DFT results

r2SCAN+D3(BJ) gives Ta2Ru (P4/mmm) a DOS near EF (about ±0.2 eV) of 0.748 states/eV per atom.
SCAN+rVV10 gives a neutral Ga-on-Sb antisite (next to 2 Al and 2 Ga) in Ga3AlSb4 (C2221) (32-atom cell) (remark: doubtful: the moment doesn't fit the electron count, so bands are partly filled on this k-mesh) a net spin magnetisation per cell of 0.885 Bohr magnetons and a largest atomic spin magnetic moment of 0.110 Bohr magnetons.
DFT-PBEsol predicts that VMoO5 (P4/n) has a V/N of 13.6 Å3/atom. Measurements on it find a volume of 13.30 Å³/atom (diffraction).
DFT-HSE06 predicts that B1 YN has a calculated widest DOS gap near the Fermi level EF of 1.080 eV and a calculated occupied-unoccupied gap of 1.080 eV. As measured, it has a band gap of 1.5 eV.
HISS predicts that a neutral Fe vacancy in Fe2Co3 (I4/mmm) (25-atom cell) has a DOS near EF (about ±0.4 eV) of 0.176 states/eV per atom, a spin polarization ratio near the Fermi energy of 12.75 %, a net spin magnetisation per cell of 54.16 Bohr magnetons and a largest atomic spin magnetic moment of 3.288 Bohr magnetons.
TM gives the CaO2 (100) surface (Pna21) (film thickness 3.5 Å) an ionisation energy of 5.19 eV.
r2SCAN+rVV10 gives the ZrNiGe (001) surface (Pnma) (film thickness 14.6 Å) a surface energy per unit area of 2.74 J/m2.
MACE-MPA-0+D3(BJ) (machine-learned potential) predicts that Bi3SbSe4Cl4 (Cm) has a V/N of 29.6 Å3/atom.
DFT-r2SCAN gives InCdGaF6 (P312) a cell parameter a of 5.606 Å and a cell length c of 5.639 Å.
HSEsol predicts that CsRbPdSe2 (C2/m) has an effective mass of electrons of 0.71 mₑ.
DFT-r2SCAN gives the EuCo2P2 (100) surface (I4/mmm) (film thickness 7.6 Å) a DOS near EF (about ±0.2 eV) of 0.823 states/eV per atom, a spin polarization ratio near the Fermi energy of 58.39 % and a largest atomic spin magnetic moment of 6.852 Bohr magnetons.
r2SCAN+D3(BJ) predicts that the InAl3P2As2 (010) surface (Cm) (film thickness 4.0 Å) has an electron affinity (EA) of 3.62 eV.
DFT-PBEsol gives BaPd2Au (R-3m) a lowest q = 0 optical phonon frequency ν_opt (minus sign if imaginary) of 39.26 cm^-1.
rev-vdW-DF2 predicts that PdNb2S3Se3 (Cm) has a formation enthalpy of -0.85 eV/atom.
DFT-HSE06 predicts that the (100) surface of BaBi5 (Immm) (7.6 Å film) has a DOS near EF (about ±0.2 eV) of 0.592 states/eV per atom.
DFT-r2SCAN predicts that the neutral B vacancy (VB) (site 5 of 6) in B3P2Sb (P3m1) (48-atom supercell) has an average outward relaxation of the first-neighbor shell around the defect of 0.062 Å and a greatest distance moved by any host atom of 0.091 Å.
DFT-r2SCAN gives Ta2V3Ni (R-3m) a cell parameter a of 4.902 Å and a cell length c of 12.41 Å.
DFT-PBEsol predicts that a substitutional Se impurity at the P site (SeP) in MnFe4B2P (Fmmm) (1 of 4 replaced) has a cell parameter a of 7.678 Å, a length of lattice vector b of 7.679 Å, a cell length c of 10.19 Å, an avg. dopant–NN distance (10 neighbors) of 2.408 Å and an atomic volume change ΔΩ/Ω0 of 1.577 %.
DFT-r2SCAN gives Ba3ZrRu2O9 (P63/mmc) a formation enthalpy of -2.56 eV/atom.
DFT-HSE06 gives Sn substituting for Sc in ScIn3S6 (P21/m) (1 in 4) a calculated widest DOS gap near the Fermi level EF of 1.130 eV and a calculated occupied-unoccupied gap of 0.000 eV.
DFT-r2SCAN predicts that Sn3Si2CGe4 (C2) has a hole effective mass mh* harmonically averaged over directions of 0.062 mₑ and an E_mix (ref. Si5CGe4 and Sn5CGe4, both I-4) of 14.24 meV atom⁻¹.
DFT-HSE06 predicts that In2GaAl2As5 (C2/m) has a calculated E_gap of 0.00 eV.
DFT-PBEsol predicts that the CePtZn (001) surface (Pnma) (film thickness 7.9 Å) has an average distance from each atom to its closest neighbor of 2.670 Å, a film thickness measured between the outermost atomic centers of 6.821 Å and a separation of the closest pair of atoms of 2.547 Å.
PET-OMat-S (machine-learned potential) predicts that Lu2ScHfN4 (Cmmm) has a V/N of 12.5 Å3/atom.
DFT-PBEsol gives Co substituting for Mn (15-fold site) in Mn5Si3 (P63/mcm) (1 in 20) (remark: doubtful) a DOS near EF (about ±0.4 eV) of 1.128 states/eV per atom, a spin polarization ratio near the Fermi energy of -4.52 % and a largest atomic spin magnetic moment of 1.323 Bohr magnetons.
DFT-PBEsol gives the neutral Sr vacancy (VSr) in SrPb3Te4 (Cmmm) (vs. pure elements, 32 atoms/cell) a formation energy of 5.02 eV.
DFT-r2SCAN predicts that Ti3NiS6 (R-3) has a formation enthalpy of -1.41 eV/atom.
DFT-r2SCAN gives Rh5Si2Ge (Pbam) a formation enthalpy of -0.65 eV/atom.
HSEsol gives a freestanding sheet of Mn2SSe2 (R-3m) (2-layer slab) a largest atomic spin magnetic moment of 4.233 Bohr magnetons.
DFT-r2SCAN predicts that the Mg4Cu2Zn (0001) surface (R-3m) (film thickness 7.0 Å) has a surface energy per unit area of 0.87 J/m2.
DFT-r2SCAN gives a (11-20) film of Mo2C (about 10 Å thick, with W for the outermost Mo) a DOS near EF (about ±0.2 eV) of 0.688 states/eV per atom.
HISS+SOC predicts that the PbAl2ZrO6 (11-20) surface (P-3m1) (film thickness 6.9 Å) has an ionisation energy of 5.51 eV.